Computed values

Within MACE-MPA-0 (machine-learned potential), Heusler Rh2CuSn (Fm-3m) is found to have a volume of 15.1 Å³ per atom. Experiment gives Rh2CuSn (Fm-3m) a volume of 14.51 Å³/atom (diffraction).